{"compound": "chalcopyrite CdGeAs₂", "system": "point defect Te(Cd), sublattice concentration 1/8", "method": "PBE0", "computed widest gap near the Fermi level [eV]": 0.803, "computed gap between filled and empty levels [eV]": 0.803, "expt.": "undoped CdGeAs2 (I-42d): band gap = 0.57 eV"}
{"compound": "AlIn₅PSb₅", "space_group": "No. 1", "system": "neutral point defect Oᵢ, 36 atoms per supercell", "method": "HISS", "computed widest gap near the Fermi level [eV]": 0.904, "computed gap between filled and empty levels [eV]": 0.904}
{"compound": "Ba3YSb3", "space_group": "C2/c", "system": "neutral Sb vacancy (next to 6 Ba and 1 Y), 28-atom cell", "method": "DFT (r2SCAN)", "computed widest gap near the Fermi level [eV]": 0.405, "computed gap between filled and empty levels [eV]": 0.000}
{"compound": "MgO₂", "space_group": "No. 205", "method": "hybrid DFT (HSE06)", "computed widest gap near the Fermi level [eV]": 6.558, "computed gap between filled and empty levels [eV]": 6.558, "expt.": "MgO2 (Pa-3): optical gap = 4.41 eV (nanostructure, UV-Vis absorption)"}